With LDA, we obtain for TiSi2-type Al2Ru (remark: doubtful: the gap is so narrow that the bands may be crossed or inverted) a calculated electronic band gap of 0.07 eV. Experimentally, it has a band gap of 0.3 eV (polycrystal, 95% dense, Arrhenius fit of resistivity above 500 K).

Calculations on GePt8(001) (I4/mmm) (film thickness 5.9 Å) with PBEsol yield a surface energy σ of 2.01 J/m².